Relaxed structures from a DFT study of diamond (Fd-3m) with Sn on 1.56% of the C sites (2.8×10²¹ cm⁻³); periodic array of neutral dopants, at the undoped r2SCAN lattice

They can include metastable forms, forms that only their symmetry keeps from distorting, and reference structures, such as a clean host or a free molecule. Many lattices were held, and may come from another functional.

A doped cell (63 C and 1 Sn atoms), relaxed in r2SCAN on the undoped crystal's lattice:
64
Lattice="7.1195 0 0 0 7.1195 0 0 0 7.1195" pbc="T T T"
C 3.999 0.45 0.446
C 2.231 2.219 0.446
C 5.784 2.235 0.446
C 4.016 4.003 0.446
C 0.421 0.497 0.493
C 0.475 3.957 0.493
C 2.278 5.76 0.493
C 5.737 5.813 0.493
C 3.115 1.334 1.33
C 4.9 3.119 1.33
C 6.678 4.898 1.34
C 1.337 6.676 1.34
C 6.683 1.367 1.363
C 1.332 3.087 1.363
C 3.148 4.902 1.363
C 4.867 6.671 1.363
C 2.231 0.45 2.214
C 5.784 0.45 2.231
C 0.448 2.227 2.222
C 4.007 2.227 2.222
C 2.231 4.004 2.231
C 5.784 4.003 2.214
C 0.448 5.787 2.223
C 4.007 5.787 2.222
C 4.9 1.334 3.115
C 1.332 1.367 3.082
C 3.115 3.119 3.115
C 6.683 3.087 3.082
C 1.337 4.898 3.105
C 4.867 4.902 3.082
C 3.148 6.671 3.082
C 6.678 6.676 3.105
C 0.475 0.497 3.952
C 4.016 0.451 3.999
C 2.231 2.235 3.999
C 5.784 2.219 3.999
C 0.421 3.957 3.952
C 3.999 4.003 3.999
C 2.278 5.814 3.952
C 5.737 5.76 3.952
C 6.487 4.707 4.702
C 1.528 6.867 4.702
C 6.678 1.345 4.893
C 3.148 1.367 4.898
C 1.336 3.109 4.893
C 4.867 3.087 4.898
C 3.125 4.898 4.893
C 4.89 6.676 4.893
C 2.278 0.497 5.755
C 5.737 0.497 5.809
C 0.448 2.227 5.782
C 4.007 2.227 5.782
C 2.278 3.957 5.809
C 5.737 3.957 5.755
Sn 0.448 5.787 5.782
C 4.007 5.787 5.782
C 1.336 1.345 6.671
C 4.867 1.367 6.667
C 3.148 3.087 6.667
C 6.678 3.109 6.671
C 4.89 4.898 6.671
C 3.125 6.676 6.671
C 1.528 4.707 6.862
C 6.487 6.867 6.863
